Simulation summary

At the PET-OMat-S (machine-learned potential) level, Fe₂Co₃Pt₂Ni (Amm2) shows a formation energy from the elements of -0.05 eV atom⁻¹.
At the HSE06 hybrid DFT level, MgNi4Zn3 (P4/mmm) (on the lattice of MgPd4Zn3) shows a K_0 of 52 GPa.
According to rev-vdW-DF2, SnGeSSe (Pm) (+0.75% shear deformation between [100] and [001]) has an effective mass of electrons of 0.25 m_e.
According to HISS, hexagonal SrNiO₃ (ε = +3% along [11̄00], all other strain components zero) has a calculated E_g^dir of 3.897 eV.
According to r2SCAN meta-GGA, β-ZrSi (Cmcm) (-2% uniaxial strain along [001]) has a V/N of 17.5 Å^3/atom. Measurements on unstrained ZrSi (Cmcm) find a volume of 17.49 Å³/atom (diffraction).
At the r2SCAN meta-GGA level, V2SiGe (Fm-3m) (at 12 GPa) shows a cell parameter a of 5.872 Å, a ρ of 6.646 g/cm3, a mean distance to the closest neighbouring atom of 2.543 Å and an average distance from the V site to its 8 nearest neighbors of 2.543 Å.
According to DFT (PBEsol), Sr₂Pt₄AgSb₃ (P4̄m2) (under uniaxial strain of -3% in the [001] direction) has a V/N of 22.2 Å^3/atom.
According to SevenNet-l3i5 (machine-learned potential), MnRh2Cd4 (P4/mmm) has a shear modulus (VRH average) of 21.31 GPa, a Hill-averaged Young's modulus of 59.12 GPa, a single-crystal elastic constant C11 of 127.1 GPa, a single-crystal elastic constant C12 of 48.48 GPa, a single-crystal elastic constant C13 of 84.64 GPa and a single-crystal elastic constant C33 of 101.9 GPa.